First-principles data

[N12] RhBiF6 (R-3) (remark: doubtful: it includes the strain energy of another functional's geometry): formation energy = -2.06 eV per atom
[GW (G0W0 from r²SCAN)] Au2SiS3 (Cc): calculated band gap = 2.76 eV
[LDA (VWN)] TiTa2Nb3 (P4/mmm): density of states within about 0.2 eV of the Fermi level = 1.686 states/eV per atom
[DFT-PBEsol] Cd3PbSe3S (Cm): bulk modulus = 41 GPa
[DFT-PBEsol] Ba2H3Br (P-3m1), shear strain of +1.5% between the [11-20] and [1-100] directions: calculated band gap = 1.94 eV
[DFT-PBEsol] WBaAs3 (C2/m) (remark: without LO-TO splitting): highest zone-center phonon frequency = 283 cm⁻¹
[DFT (LDA)] ZrCs2Br3Cl3 (P1): mean electron effective mass = 1.63 electron masses
[MS2] Bi2CuAgBa2 (P-6m2): density of states within about 0.2 eV of the Fermi level = 0.089 states/eV per atom
[r²SCAN+D4] Ca3S2Te (P-3m1): hole mass (harmonic mean over directions) = 0.479 m_e
[DFT-HSE06] Sr3SSe2 (P-3m1): calculated band gap = 3.14 eV
[DFT-PBEsol] Sn4N (Cmmm): lowest optical phonon at the zone centre (negative if imaginary) = -184.0 cm⁻¹
[r²SCAN+D3(BJ)] Cu2BaO2 (I41/amd), shear strain of +6.75% between the [001] and [100] directions: lowest optical phonon at the zone centre (negative if imaginary) = 47.93 cm⁻¹, mean electronic relative permittivity = 5.631, long-wavelength refractive index (mean over directions) = 2.373
[DFT-r2SCAN] CrInCaF6 (P312), cell parameters taken from CaInVF6: largest spin moment on one atom = 2.562 μB
[PET-MAD-S 1.6 (machine-learned potential)] HgCd3S2Se2 (R3m): volume = 21.8 Å³ per atom
[TPSS] SnPb3CGe3 (P3m1): density of states within about 0.2 eV of the Fermi level = 0.257 states/eV per atom
[SevenNet-l3i5 (machine-learned potential)] BaTeF6 (C2/m), on the lattice of SrTeF6: lowest optical phonon at the zone centre (negative if imaginary) = -38.87 cm⁻¹
[DFT-PBEsol] K2Fr2OCl2 (I4/mmm): highest zone-centre vibration of the computed cell = 264.1 cm⁻¹
[DFT-r2SCAN] AlIn3P3As (Amm2), biaxial ε∥ = +2.4%, (010) plane: lattice constant a = 4.239 Å, lattice constant b = 8.137 Å, lattice constant c = 11.97 Å, density = 4.337 g/cm³, mean distance to the nearest neighbour = 2.493 Å, shortest distance from Al to its first shell of neighbours = 2.402 Å
[DFT-PBEsol] Pt4SeS3 (I-42m) (remark: doubtful): hole mass (harmonic mean over directions) = 0.384 m_e
[PET-OMAD-S (machine-learned potential)] Ca6Se3TeS2 (C2/m): shear modulus (Hill average) = 32.86 GPa, Young's modulus (Hill average) = 80.80 GPa, Poisson's ratio (Hill average) = 0.230, longitudinal speed of sound in a polycrystal = 5.051 km/s, transverse speed of sound in a polycrystal = 2.993 km/s, elastic Debye temperature = 336.4 K
[HSE03] As4Se3O4 (Amm2): density of states within about 0.4 eV of the Fermi level = 0.056 states/eV per atom
[DFT-r2SCAN] Rh4W (I4/mmm): formation energy = -0.07 eV per atom
[HSE06+D3(BJ)] anatase TiO2 (I41/amd): volume = 11.1 Å³ per atom [measured: volume 12.01 Å³/atom (diffraction)]
[DFT-PBEsol] SrRhGe3 (I4mm): density of states within about 0.2 eV of the Fermi level = 0.349 states/eV per atom, shear modulus (Hill average) = 40.90 GPa, Young's modulus (Hill average) = 106.7 GPa, elastic constant C11 = 143.4 GPa, elastic constant C12 = 55.01 GPa, elastic constant C13 = 67.36 GPa